Simulation summary

Ba2PbWO6 (R-3) by HSE -> volume 16 Å³/atom
osmium trioxide difluoride (OsO3F2) (Ima2, No. 46) by r²SCAN+rVV10 -> volume 15 Å³/atom
Al4Zn2Cu2Te9 (C2, No. 5) by r²SCAN+rVV10 -> volume 29 Å³/atom
CuAs2Cl (C2/m, No. 12) by r²SCAN -> volume 23 Å³/atom
Nb8Sb (R-3) by GGA-PBE -> volume 18 Å³/atom
Ni3CrSi4 (R3, No. 146) by GGA-PBE -> volume 12 Å³/atom
Nb4TaSiB2 (I4/mcm, No. 140) by r²SCAN -> volume 14 Å³/atom
AgTe3I (Pmna) by r²SCAN+D3 -> volume 34 Å³/atom; vs experiment: volume = 33.55 Å³/atom (diffraction)
LiSiON (Pmn2_1, No. 31) by r²SCAN -> volume 10 Å³/atom
FeNiP (Pnma) by GGA-PBE -> volume 11 Å³/atom
trivanadium tetrasulfide (V3S4) (C2/m, No. 12), spin polarization neglected by r²SCAN -> volume 15 Å³/atom; vs experiment: V3S4 (C2/m): volume = 15.62 Å³/atom (diffraction)
AuMg3 (Pm-3n, No. 223) by r²SCAN -> volume 19 Å³/atom; vs experiment: AuMg3 (P-3c1): volume = 19.73 Å³/atom (diffraction)